When a 2D form of ZrP2O6F2 in P-3m1, trigonal (2 layers thick) is calculated with LDA, the calculated smallest direct gap is 4.233 eV.
We ran r2SCAN+rVV10 on a (100)-oriented Cd2HgTe3 surface in Cmc21, orthorhombic (thickness t = 13.8 Å) and found that its calculated smallest direct gap is 1.357 eV.
When MgHg2Zn2Te5 in R3m is calculated with MS0, the calculated smallest direct gap is 0.334 eV.
We ran HSE06 on a (11-20)-oriented CdZn4Se2Te3 surface in R3m, rhombohedral (thickness t = 6.3 Å) and found that its calculated smallest direct gap is 2.579 eV.
When a 2D form of SnGeS2Se2 in P21/m, monoclinic (1L) is calculated with r2SCAN, the calculated smallest direct gap is 0.773 eV.
When a (110)-oriented Cs2NaScH6 surface in Fm-3m, cubic (thickness t = 9.4 Å) is calculated with N12-SX, the calculated smallest direct gap is 4.021 eV.
When a (110)-oriented BaScAgS2Se surface in Cmcm, orthorhombic (thickness t = 7.7 Å) is calculated with r2SCAN+rVV10, the calculated smallest direct gap is 2.109 eV.
We ran HISS on Sc2Ge2Se5 in Cm, monoclinic and found that its calculated smallest direct gap is 1.987 eV and its hole effective mass (harmonic mean over directions) is 0.274 m0.
When BaZrWN4 in P21/m is calculated with HSE06, the calculated smallest direct gap is 2.878 eV.
We ran rVV10 on a sheet of WMoS4 in Cmm2 (2 layers) and found that its calculated smallest direct gap is 1.630 eV. As measured, bulk Mo0.5W0.5S2 (alloy, 2H, P63/mmc) has a smallest direct gap of 1.94 eV (80 K, reflectance spectroscopy).
We ran HSE06 on the (100) surface of Ba2ZnBi2 in Cmc21 (9.7 Å film) and found that its calculated smallest direct gap is 0.826 eV.
We ran PBEsol on a (11-20)-oriented CuCoS2 surface in R-3m, rhombohedral (thickness t = 11.6 Å) (remark: doubtful: the gap is so narrow that the bands may be crossed or inverted) and found that its calculated smallest direct gap is 0.097 eV.
When the (010) surface of SnTiO3 in P21/m (7.5 Å film) is calculated with HSE06, the calculated smallest direct gap is 3.824 eV.
When the (100) surface of SrAuP in I41md (4.3 Å film) is calculated with HISS+SOC, the calculated smallest direct gap is 0.733 eV.
We ran LDA on a (100)-oriented MgGaAs surface in C2, monoclinic (thickness t = 14.8 Å) (remark: doubtful: the gap is so narrow that the bands may be crossed or inverted) and found that its calculated smallest direct gap is 0.093 eV.
When a (001)-oriented Ba2SrS3 surface in Immm, orthorhombic (thickness t = 13.2 Å) is calculated with HSE06, the calculated smallest direct gap is 3.030 eV.